Calculated properties

LaYN$_2$ (R$\bar{3}$m) by WC → calculated band gap 0.15 eV
cubic CsPbBr$_3$ (Pm$\bar{3}$m), +0.75% [001]/[110] shear strain by HSEsol → calculated band gap 2.36 eV
Cs2SnBrClI4 (I4mm) by r2SCAN+D3(BJ) → calculated band gap 0.65 eV
cubic SrNbO$_3$, biaxially strained by -2.25% in the (001) plane by DFT-PBE → calculated band gap 0.00 eV
InAlN2 (P3m1), -3% uniaxial strain along [0001] by DFT-HSE06 → calculated band gap 1.93 eV [observed: Al0.5In0.5N (alloy, wurtzite, P63mc): optical gap 2.56 eV (film, sputtered on sapphire, degenerate n-type 10^20-10^21 cm-3, Burstein-Moss shifted)]
ordered Mg$_{0.5}$Zn$_{0.5}$SnO$_3$ (R3), +2% equibiaxial strain in (0001), other strain components zero by PBE+D3 → calculated band gap 1.41 eV
rock-salt BaSe (Fm-3m), at 1 GPa by DFT-PBEsol → calculated band gap 1.79 eV [observed: BaSe (Fm-3m) at ambient pressure: band gap 3.7 eV]
AlCu (Cmmm) by vdW-DF-C09 → calculated band gap 0.00 eV [observed: AlCu (C2/m): band gap 0 eV (metallic, no gap)]
LaTiNO$_2$ (I2$_1$2$_1$2$_1$) by vdW-DF-cx+U → calculated band gap 1.58 eV
CuAu-ordered Ga$_{0.5}$Al$_{0.5}$N, biaxially strained by +2% in the (001) plane by SCAN → calculated band gap 3.23 eV
Sc$_2$AlN$_3$ (P$\bar{3}$m1) by PW91 → calculated band gap 0.42 eV
cubic PbHfO$_3$ by HSE03 → calculated band gap 3.34 eV [observed: PbHfO3 (perovskite, Pbam): band gap 3.4 eV (optical measurement)]